DFT results

## Cu$_2$ScInO$_2$Te$_2$ (space group P4mm)
HSEsol results
remark: without LO-TO splitting
ω$_{max}$(Γ): 524 cm-1

## AlIrOsZr (space group F$\bar{4}$3m)
B3LYP results
calculated VBM–CBM gap: 1.28 eV

## SrMoSe4 (space group I41/a)
HSE results
calculated VBM–CBM gap: 0.94 eV

## MgY2SiO6 (space group I4/m)
MS-PBEl results
CBM effective mass: 0.67 m0

## L1₂-ordered AgPt$_3$
GGA-PBEsol results
mean atomic volume: 15.3 Å³/atom
experiment: volume 14.83 Å³/atom (diffraction)

## InBiF$_4$ (space group C2/c)
GGA-PBEsol results
CBM effective mass: 0.57 m0

## GaRe$_3$ (space group Fm$\bar{3}$m)
HSE results
formation energy: 0.17 eV per atom

## CsHSe (space group P21/m)
r2SCAN+D3(BJ)-ATM results
remark: without LO-TO splitting
ω$_{max}$(Γ): 2372 cm-1

## wolframite-type ScTaO4 (space group P2/c), +1% uniaxial strain along [100]
PET-OMat-S+D3(BJ) (machine-learned potential) results
energy relative to the unstrained structure: 0.582 meV atom⁻¹
uniaxial stress (tension positive): 1.609 GPa

## GaNb$_5$ (space group P2/m)
MACE-MPA-0 (machine-learned potential) results
frequency of the lowest Γ-point optical mode (negative values denote imaginary frequencies): 89.99 cm-1

## In$_4$YN$_5$ (space group I$\bar{4}$m2)
vdW-DF results
mean atomic volume: 17.5 Å³/atom

## vanadium aluminium carbide MAX phase, -3% strain along the [11$\bar{2}$0] axis, no transverse cell relaxation
r2SCAN+D3(BJ)-ATM results
calculated VBM–CBM gap: 0.00 eV
experiment: unstrained V2AlC (MAX phase, P63/mmc): band gap 0 eV (a metal, no gap)

## Ga7NP3Sb3 (space group R3m)
r2SCAN+SOC results
density of states within about 0.4 eV of the Fermi energy: 0.104 states/eV per atom

## SnPd$_5$ (space group R32)
optB88-vdW results
calculated VBM–CBM gap: 0.00 eV

## BiLuO$_4$ (space group P2/c)
HSE results
remark: doubtful
mean atomic volume: 12.6 Å³/atom

## GaAl$_2$Zn$_6$V$_3$ (space group C2/m)
PET-OMAD-S (machine-learned potential) results
frequency of the lowest Γ-point optical mode (negative values denote imaginary frequencies): 115.7 cm-1